Computed values

With HSE06, we obtain for WPd₃In₂ (P4/mmm) an elastic constant C33 of 204.2 GPa, an elastic constant C44 of 81.58 GPa, a Poisson's ratio (Hill average) of 0.355, a longitudinal speed of sound in a polycrystal of 4.415 km/s, a transverse speed of sound in a polycrystal of 2.093 km/s and an elastic Debye temperature of 275.5 K. With optB88-vdW, we obtain for D022-Mn₃Ga (I4/mmm) (under uniaxial strain of -2% in the [001] direction) a magnetic moment of 0.4 μB per atom. Measurements on unstrained Mn3Ga (D0_22, I4/mmm) find a saturation moment per atom of 0.1 μB. Calculations on Y₂MnCo₂ (Immm) with r²SCAN (remark: doubtful) yield a lowest optical phonon at the zone centre (negative if imaginary) of 98.60 cm⁻¹. With optB86b-vdW, we obtain for CdCN₂ (R3̄m) (under uniaxial strain of -1.5% in the [112̄0] direction) a calculated band gap of 2.2 eV. With SevenNet-0 (machine-learned potential), we obtain for Ta₃Mo₂ (R3̄m) a bulk modulus of 230 GPa. With PBEsol, we obtain for Be₂Si₂Bi₃Sb (C2) (remark: without LO-TO splitting) a highest zone-center phonon of 490 cm⁻¹. Calculations on 1T-VSe₂ (P3̄m1) (under biaxial strain of +0.8% in the (0001) plane) with MN15-L yield a density of states within about 0.2 eV of the Fermi level of 0.467 states/eV per atom, a mean Fermi velocity of 1.850 10⁵ m/s, a spin polarisation near the Fermi level of 84.27 % and a largest spin moment on one atom of 1.639 μB. Calculations on Li2BeSnS4 (I-4) with MACE-MPA-0 (machine-learned potential) yield a bulk modulus of 43 GPa. Calculations on MgLaRh4 (F-43m) with PET-OMAD-S (machine-learned potential) yield a longitudinal speed of sound in a polycrystal of 4.675 km/s, a transverse speed of sound in a polycrystal of 2.054 km/s and an elastic Debye temperature of 267.5 K. Calculations on AgTlTe₂ (C2/m) with HSE06 yield a volume of 28 Å³ per atom. In experiments on AgTlTe2 (I-4m2), the volume is 29.23 Å³/atom (diffraction). With PBEsol, we obtain for In₂AlGaSe₆ (P1) (pressurized to 4 GPa) a calculated band gap of 0.9 eV. Calculations on AlGa₂Ge (P4/mmm) with PET-OMat-S (machine-learned potential) yield a bulk modulus of 62 GPa. With r²SCAN, we obtain for Sc₂InYN₄ (P2/m) an electron effective mass of 0.33 electron masses. Calculations on Rh2CdLi3 (Cmmm) with PBEsol yield a density of states within about 0.2 eV of the Fermi level of 0.436 states/eV per atom. Calculations on Cu2SnSTe2 (Cmc21) with HSE06 yield a formation energy of -0.3 eV per atom. With r²SCAN, we obtain for CsRbH2Te2 (Pm) (on the lattice of CsRbH2Se2) (remark: without LO-TO splitting) a highest zone-center phonon of 2068 cm⁻¹.